DFT results

Al4TeSeS2 in P3m1 / PBE+D3(BJ) / stiffness matrix element C13 9.97 GPa / stiffness matrix element C33 37.03 GPa / stiffness matrix element C44 8.98 GPa
Ru2Ni intermetallic in Fm-3m, lattice parameters set to Fe2Ni values / GGA-PBEsol / density of states within about 0.2 eV of the Fermi energy 1.456 states/eV per atom / mean Fermi velocity ⟨vF⟩ 3.853 10⁵ m/s / max. atomic spin moment ms 0.000 μB / polarization-averaged intraband plasma energy 7.644 eV / direction-averaged ρλ 4.125 10⁻¹⁶ Ω m²
chromium molybdenum nitride (CrMoN2) in P3m1 / r²SCAN / density of states within about 0.2 eV of the Fermi energy 0.502 states/eV per atom
selenium dioxide in P4_2/mnm / LDA (VWN) (remark: doubtful) / density of states within about 0.2 eV of the Fermi energy 0.026 states/eV per atom
FeCoPdNi in Pmmm / WC / density of states within about 0.2 eV of the Fermi energy 0.719 states/eV per atom / mean Fermi velocity ⟨vF⟩ 3.623 10⁵ m/s / spin polarization near EF -56.16 % / max. atomic spin moment ms 2.867 μB
tungsten molybdenum oxide (WMoO6) in P4/n, uniaxial ε_[100] = -2.25%, ε⊥ = 0 / AM05 / theoretical band-gap energy 0.83 eV
indium tantalate in Cmmm, under biaxial strain of -2% in the (100) plane / GGA-PBE / mean atomic volume 12.4 Å^3/atom; vs experiment: unstrained InTaO4 (P2/c): volume 11.98 Å³/atom (diffraction)
tantalum tungsten sulfide (TaW3S8) in P-6m2 / GFN1-xTB (tight binding) / B0 62 GPa
lead tin sulfide (PbSnS2) in R-3m, +1.5% (11-20) biaxial strain, out-of-plane dimension fixed / DFT-LDA / ΔE vs. the undeformed cell 4.904 meV atom⁻¹ / mean biaxial stress (tension positive) 2.134 GPa
Na2HCl in R-3m / PBEsol+D3(BJ) / theoretical smallest valence-to-conduction band gap at the same k-point 4.138 eV
TeSe in C2, ordered C2 structure with 33% unlike-atom pairs / GGA-PBE (remark: doubtful: the gap is so narrow that the bands may be crossed or inverted) / theoretical band-gap energy 0.10 eV; vs experiment: Se0.5Te0.5 (alloy, P3121): optical gap 0.75 eV (approximate, nominal composition, optical absorption)
zinc-blende GaSb in F-43m, +3% biaxial strain in the (001) plane / SevenNet-0 (machine-learned potential) / softest optical mode frequency at q = 0 (negative if unstable) 172.1 1/cm
Co4Pb2O9F2 in C2/m / r²SCAN / magnetic moment per atom 0.59 Bohr magnetons per atom
TiTa intermetallic in P-6m2 / GGA-PBE / ΔHf 0.15 eV/atom
B2NAs in P-4m2, -1.5% [001] uniaxial strain / GGA-PBE / unit-cell edge length a 3.008 Å / cell length c 4.241 Å / ρ 4.784 g/cm^3 / mean nearest-neighbor separation 1.784 Å / shortest N–neighbor distance in the first coordination shell 1.718 Å / longest center-to-vertex distance in the N coordination polyhedron 1.718 Å
TiNb7 in P2/m, on the lattice of TiMo7 / LAK / density of states within about 0.2 eV of the Fermi energy 1.211 states/eV per atom
Ga3As2Sb in Cm, -0.8% [001] uniaxial strain / PET-OMat-S (machine-learned potential) / ΔE vs. the undeformed cell 0.478 meV atom⁻¹ / uniaxial tensile stress (negative in compression) -0.716 GPa
GaN in R-3m / GGA-PBEsol (remark: doubtful) / orientationally averaged effective hole mass (harmonic average) 0.495 m_e; vs experiment: GaN (wurtzite, P63mc): hole mass 0.8 m_e
palladium platinum nickel silicide (PdPt2NiSi4) in Pm, at p = 4 GPa / GGA-PBEsol / mean atomic volume 13.8 Å^3/atom
scheelite-type silver pertechnetate in I4_1/a / GGA-PBEsol / theoretical band-gap energy 1.47 eV
chromium thallium antimonide (Cr4Tl13Sb4) in I-4m2 / GGA-PBE / ΔHf 0.17 eV/atom
scandium indium gallium oxide (ScIn2GaO6) in R3, -3.6% (0001) biaxial strain, out-of-plane dimension fixed / DFT-LDA / theoretical smallest valence-to-conduction band gap at the same k-point 3.077 eV
HfSnSe3Te in Cm / PBE+D3(BJ) / shortest Hf–neighbor distance in the first coordination shell 2.653 Å / longest center-to-vertex distance in the Hf coordination polyhedron 2.963 Å
TaSbO5 in I4mm / GGA-PBE / mean atomic volume 19.0 Å^3/atom